First-principles data

ZrMnIr (space group Imma), +0.75% equibiaxial strain in (001) by MACE-MPA-0 (machine-learned potential) => volume 16 Å³/atom
K3AlF6 (space group Fm-3m), +2% biaxial strain in the (001) plane by PBEsol => volume 16 Å³/atom
Be2HgZnTeSe3 (space group Cm), -0.8% equibiaxial strain in (001) by r2SCAN => volume 23 Å³/atom
Sc2H2IBr3 (space group P3m1) by rev-vdW-DF2 => volume 20 Å³/atom
La4Zn4SiGe3 (space group C2) by HSE06 => volume 23 Å³/atom
FePt6Ni (space group P4/mmm), -1% equibiaxial strain in (001) by EAM (force field) => volume 14 Å³/atom
ordered Ta0.5Nb0.5 (space group I41/amd) by MS1 => volume 18 Å³/atom
Heusler TiNi2Al by PET-OMat-S (machine-learned potential) => volume 13 Å³/atom
CsRbOsCl4Br2 (space group I-4m2) by PET-OMat-S (machine-learned potential) => volume 33 Å³/atom
La2Cu2AlGa5 (space group Amm2), -2.4% [001] uniaxial strain by PBEsol => volume 19 Å³/atom
VPtGa (space group P63/mmc) by r²SCAN+rVV10 (remark: not the ground state; doubtful) => volume 14 Å³/atom
ScOs2 (space group Fd-3m) by vdW-DF-cx => volume 16 Å³/atom
zinc fluoride (space group Fm-3m) by HISS => volume 10 Å³/atom; vs experiment: ZnF2 (P42/mnm): volume 11.55 Å³/atom (diffraction)
C20H8N2S4 (space group P21) by HSE06+D3(BJ) => volume 12 Å³/atom; vs experiment: volume 12.16 Å³/atom (298 K, diffraction)
Au5Sn (space group R32), +3% biaxial strain in the (0001) plane by PET-OMat-S (machine-learned potential) => volume 19 Å³/atom; vs experiment: unstrained Au5Sn (R32): volume 17.88 Å³/atom (diffraction)
C16H8F4I2N2O2 (space group P-1) by r²SCAN+D3(BJ) => volume 13 Å³/atom; vs experiment: volume 12.67 Å³/atom (90 K, diffraction)
SiGe4C3 (space group I-42m), +1.5% equibiaxial strain in (100) by PET-MAD-S 1.6 (machine-learned potential) => volume 14 Å³/atom
Be2CuScTe4 (space group Fmm2) by HSE06 => volume 26 Å³/atom
CuSiNS (space group R3m) by r2SCAN => volume 19 Å³/atom
Ga7P2As4Sb (space group R3m) by PBEsol => volume 23 Å³/atom
ordered CdS0.5Te0.5 (space group R3m), R3m atomic arrangement with 50% mixed pairs by r2SCAN => volume 30 Å³/atom
ordered Sn0.6Si0.4 (space group R-3m), -2% equibiaxial strain in (0001) by vdW-DF-C09 => volume 28 Å³/atom
KIrS2 (space group P63/mmc) by PBEsol => volume 20 Å³/atom
InLiO (space group Pmmm), P = 2.5 GPa by SevenNet-l3i5 (machine-learned potential) => volume 13 Å³/atom